compound	space group	case	lab value	method	remark	result
rhombohedral TiBiRu$_2$O$_6$	R3, rhombohedral	-	-	WC	doubtful	E$_{form}$ -1.47 eV atom⁻¹
monoclinic Nb$_2$O$_5$ (niobia)	P2$_1$/m, monoclinic	ultrathin sheet, 1L nanosheet	Nb2O5 (phase not stated): ionisation energy 7.79 eV	GGA-PBE	-	ionization potential 9.31 eV
cubic argentous oxide	-	(111) slab, 8.2 Å slab	bulk Ag2O (Pn-3m): band gap 1.46 eV	LDA	-	calculated VBM–CBM gap 0.56 eV
InP (indium(III) phosphide)	-	(110) slab, 12.6 Å slab	surface energy 0.86 J/m² (single crystal, (110) face, indentation bend fracture)	r²SCAN	doubtful: it includes the strain energy of another functional's geometry	surface energy per unit area 0.72 J m⁻²
PtNiGe2	Pmc21	-	-	PET-OMat-S (machine-learned potential)	-	average volume per atom 15.2 A^3/atom
δ-Ni$_3$Sb	-	(100) slab, 4.3 Å slab	-	GGA-PBE	doubtful	density of states N(E) averaged over approximately E$_F$ ± 0.2 eV 1.135 states/eV per atom
orthorhombic FeAlF$_5$	Immm, orthorhombic	-	a = 3.557, b = 6.203, c = 7.429 Å (diffraction, on the paper's own axes)	GGA-PBEsol	-	cell parameter a 3.587 angstrom; lattice parameter b 6.200 angstrom; c-axis length 7.487 angstrom; ρ$_{calc}$ 3.546 g/cm3; average nearest-neighbor distance ⟨d$_{NN}$⟩ 1.829 angstrom; shortest interatomic distance d$_{min}$ 1.794 angstrom
HfPd2	I4/mmm	neutral Hf vacancy, under +2.4% of biaxial strain in the (001) plane, 27-atom cell	-	GGA-PBEsol	-	density of states N(E) averaged over approximately E$_F$ ± 0.4 eV 0.625 states/eV per atom
Zn2STe	R3m	-	-	GGA-PBE	doubtful: it includes the strain energy of another functional's geometry	E$_{form}$ -0.44 eV atom⁻¹
zinc-blende cadmium(II) oxide	-	-	CdO (Fm-3m): volume 12.95 Å³/atom (diffraction)	MACE-MPA-0+D3(BJ) (machine-learned potential)	-	average volume per atom 16.7 A^3/atom
cubic Ba$_2$NbRuO$_6$	Fm$\bar{3}$m, cubic	-	-	r²SCAN	-	E$_{form}$ -2.69 eV atom⁻¹
monoclinic ordered Mg$_{0.5}$Zn$_{0.5}$Al$_4$HfN$_6$	Cm, monoclinic	-	-	GGA-PBEsol	-	average volume per atom 11.4 A^3/atom
monoclinic Bi$_2$InSbTe$_6$	Pm, monoclinic	ultrathin sheet, 2 layers thick	-	PBE+D3(BJ)	-	average nearest-neighbor distance ⟨d$_{NN}$⟩ 3.022 angstrom; thickness excluding van der Waals radii 17.48 angstrom; average interlayer distance d 10.04 angstrom
hexagonal HfMoN$_2$	P$\bar{6}$m2, hexagonal	(11$\bar{2}$0) slab, 10.8 Å slab	-	LDA	-	calculated VBM–CBM gap 0.00 eV
Si$_2$GeP$_3$	-	ultrathin sheet	-	LDA	-	calculated VBM–CBM gap 1.64 eV
tetragonal ScYN$_2$	P4/mmm, tetragonal	(110) slab, 11.7 Å slab	-	r²SCAN	-	ionization potential 3.29 eV
Al3InP2AsSb	Pmm2	-	-	GFN1-xTB (tight binding)	-	highest phonon frequency at q = 0 for the cell used in the calculation 432.3 cm⁻¹; ΔH$_{mix}$ relative to In$_4$P$_2$AsSb (Pmm2) and Al$_4$P$_2$AsSb (Pmm2) -213.9 meV per atom
diamond-cubic Ge	Fd-3m	(111) surface, 10.0 Å film, hydrogen-capped	-	HSE03	-	ionization potential 4.76 eV
Ti4Co4SbAs3	P-43m	-	-	GGA-PBE	-	aggregate shear-wave velocity V$_S$ 3.471 km s⁻¹; θ$_D$ from the mean sound velocity 463.4 K
fcc zinc	-	(001) slab, 9.6 Å slab	-	GGA-PBEsol	doubtful: the k-mesh, or the interpolation on it, may be too coarse	density of states N(E) averaged over approximately E$_F$ ± 0.2 eV 0.372 states/eV per atom
monoclinic ordered In$_{0.6}$Ga$_{0.4}$Te$_{0.6}$Se$_{0.4}$	C2/m, monoclinic	-	-	GGA-PBE	-	shortest interatomic distance d$_{min}$ 2.845 angstrom
monoclinic ordered WS$_{1.5}$Se$_{0.5}$	C2/m, monoclinic	ultrathin sheet, 2 layers thick	-	PBE0@PBE	-	E$_{vac}$ − E$_{CBM}$ 3.53 eV
rhombohedral ZrTiCSe	R3m, rhombohedral	P on the Se site, 1-in-7 replacement	-	SevenNet-l3i5 (machine-learned potential)	-	substitutional energy 0.10 eV
orthorhombic LiTi$_2$O$_4$	Imm2, orthorhombic	(010) slab, 6.0 Å slab	-	GGA-PBEsol	doubtful	density of states N(E) averaged over approximately E$_F$ ± 0.2 eV 0.246 states/eV per atom